DFT results

1. Ba2YInSe5 (Cmc21): HSE calculated least direct gap 2.04 eV, calculated band gap with spin-orbit coupling 1.95 eV [measured: band gap 2.31 eV (powder, diffuse reflectance)]
2. GaAu2Sr2 (C2/c, #15): r²SCAN absorption of a small sphere in water (400 to 700 nm) 33 μm²/μm³, absorption of a small sphere in water (700 to 1350 nm) 5.3 μm²/μm³
3. Na2CrIr2S6 (C2/m): r²SCAN net moment 0.19 μB per atom
4. Pt3P2S8 (P-3m1, #164): r²SCAN+rVV10 calculated least direct gap 2.04 eV, calculated band gap with spin-orbit coupling 1.72 eV
5. Ga6Ba5F2 (P-3c1, #165): r²SCAN field gradient Vzz (Ga) -4.81 ×10²¹ V/m², field gradient's asymmetry (Ga) 0.18, quadrupole coupling size (Ga) 19.9 MHz, highest NQR line (Ga) 10.0 MHz, field gradient Vzz (F) 0.51 ×10²¹ V/m², field gradient's asymmetry (F) 0.00
6. Sn3IrNi2Sc3 (P-62m, #189): r²SCAN (remark: metallic, and in good metals electrons carry most of the heat) bulk over shear modulus 2.35, longitudinal sound speed 4.84 km/s, transverse sound speed 2.52 km/s, mean sound speed 2.82 km/s, Debye temperature 319 K, minimum lattice thermal conductivity 0.79 W/(m K)
7. PdIrYSi2 (I-4m2, #119): r²SCAN reflectance (450 nm) 45 %, reflectance (550 nm) 54 %, reflectance (633 nm) 56 %, reflectance (650 nm) 58 %
8. YCu6Ge2 (P4/mmm): r²SCAN nearest neighbours (Cu–Ge) 2.40 Å, nearest neighbours (Cu–Cu) 2.49 Å, nearest neighbours (Y–Ge) 3.11 Å
9. RhIrO4 (Cmmm): r²SCAN states at Fermi level with spin-orbit coupling 0.40 per eV per atom, cohesive energy with spin-orbit coupling 4.84 eV/atom
10. Na3In3CrO8 (R-3m): r²SCAN+U energy of formation -1.93 eV per atom
11. BaAg10In2 (Fmmm): r²SCAN reflectance (450 nm) 73 %, reflectance (550 nm) 77 %, reflectance (633 nm) 81 %, reflectance (650 nm) 81 %
12. ScNi4Si (Cmmm): r²SCAN electrons per atom (filled shells, Sc 3d) 1.8, band centre from the Fermi level (filled shells, Sc 3d) -2.47 eV, electrons per atom (filled shells, Ni 3d) 8.9, band centre from the Fermi level (filled shells, Ni 3d) -2.16 eV, electrons per atom (filled shells, Si 3p) 3.2, band centre from the Fermi level (filled shells, Si 3p) -4.61 eV